Simulation summary

When rock-salt LiCl (Fm-3m) is calculated with revPBE+D3, the highest phonon at Γ with LO-TO splitting is 421 cm⁻¹ and the LO phonon at Γ is 421 cm⁻¹. In experiments on it, the zone-centre LO phonon is 398 cm⁻¹ (derived from TO frequency and measured dielectric constants, Lyddane-Sachs-Teller relation).
When spinel ZnCr2S4 (Fd-3m) is calculated with BEEF-vdW, the magnetic moment is 0.9 μB per atom. Experimentally, ZnCr2S4 (Fd-3m) has a saturation moment per atom of 0.8571 μB (single crystal, in a saturating field, 1.5 K, pulsed-field magnetisation).
When H-form P4O10 is calculated with LDA, the formation energy is -2.2 eV per atom. Experimentally, P4O10 (R3c) has a formation enthalpy of -2984 kJ/mol (hexagonal, single crystal, 298.15 K, relative to white phosphorus).
When Heusler GaVMn2 (Fm-3m) is calculated with rVV10, the lattice constant a is 5.834 Å. In experiments on GaVMn2 (Fm-3m), a = 5.914 Å (polycrystal, powder XRD).
We ran r2SCANh on CdO (Fm-3m) and found that its theoretical least direct gap is 2.22 eV. Measurements on it find a smallest direct gap of 2.26 eV (polycrystal, optical, degenerate n-type, annealed at 900 C, Burstein shifted, photocurrent spectroscopy).
We ran revPBE on GaLiO2 (Pna21) and found that its static dielectric constant is 8. When it is measured, the static permittivity is 8.5 (for longitudinal-wave transducer element).
When Bi2Ca (Cmcm) is calculated with r2SCAN, corrected for spin-orbit coupling, the formation energy is -0.6 eV per atom.
When orthorhombic BeSiN2 (Pna21) is calculated with LDA, the isotropic shear modulus is 181 GPa, the isotropic Young's modulus is 434 GPa, the isotropic Poisson's ratio is 0.198, the elastic constant C11 is 521 GPa, the elastic constant C12 is 132 GPa and the elastic constant C13 is 87.4 GPa.
When rock-salt BaSe (on the r2SCAN+rVV10 structure) is calculated with r2SCANh, the theoretical least direct gap is 3.11 eV. In the lab, it shows a smallest direct gap of 3.66 eV (NaCl structure, 2 K, at X).
When Heusler SnTiNi2 is calculated with RPBE, the lattice constant a is 6.177 Å. In the lab, SnTiNi2 (Fm-3m) shows a = 6.095 Å (full-Heusler cubic, powder).
We ran LAK on rhombohedral B4C and found that its lattice constant a is 5.655 Å and its lattice constant c is 12.120 Å. Experiment gives B4C (R-3m) a = 5.63, c = 12.14 Å.
We ran PBE on MgCu2-type Zn2Zr and found that its lattice constant a is 7.398 Å. As measured, Zn2Zr (Fd-3m) has a = 7.39 Å (cubic).
When cubic SnMg2 is calculated with r2SCAN, the electronic permittivity is 14.7. Measurements on it find an electronic permittivity of 16.4 (near-infrared refractive index).
When Ba5B3O9F (Pnma) (on the r2SCAN structure) is calculated with HSE06 with spin-orbit coupling, the theoretical least direct gap is 5.68 eV. When it is measured, the optical gap is 5.42 eV (orthorhombic, Sr5(BO3)3F type, single crystal, 80 K, optical absorption).
We ran vdW-DF2 on CdSc2S4 (Fd-3m) and found that its volume is 24 Å³ per atom.
When KTP-type RbTiO5As is calculated with r2SCAN+rVV10, the lattice constant a is 13.208 Å, the lattice constant b is 6.670 Å and the lattice constant c is 10.711 Å. In the lab, it shows a = 13.218, b = 6.65, c = 10.761 Å (10 K, diffraction, on the paper's own axes).
When ScTbO3 (Pnma) is calculated with r2SCAN, the volume is 12 Å³ per atom. Experiment gives it a volume of 12.39 Å³/atom (diffraction).
When ilmenite-type TiMgO3 is calculated with r2SCAN (remark: of the electrons alone, at long wavelengths), the refractive index is 2.09 and the birefringence is 0.271. Measurements on it find a refractive index of 2.19 (geikielite (hexagonal), mean index).
When L12-ordered PtFe3 is calculated with PBEsol, the lattice constant a is 3.630 Å. In experiments on it, a = 3.75 Å (L12 cubic, 300 K).
We ran vdW-DF-cx on Ti4AlN3 (P63/mmc) and found that its bulk modulus is 210 GPa. When Ti4AlN3 (P63/mmc) is measured, the bulk modulus is 216 GPa (powder, synchrotron X-ray diffraction in a diamond anvil cell to 55 GPa).
We ran vdW-DF-cx on Bi3O4Cl (C2/c) and found that its theoretical band gap is 0.8 eV. When it is measured, the optical gap is 2.79 eV (at an unstated temperature, on a powder).
We ran AM05 on CrF3 (R-3c) (remark: in its own antiferromagnetic order) and found that its magnetic moment is 0.0 μB per atom.
We ran revPBE+D3 on Ruddlesden–Popper Ti2Sr3O7 and found that its volume is 13 Å³ per atom. Experiment gives it a volume of 12.92 Å³/atom (diffraction).
When CuMnO2 (C2/m) is calculated with PBE, the volume is 12 Å³ per atom. In experiments on it, the volume is 11.38 Å³/atom (diffraction).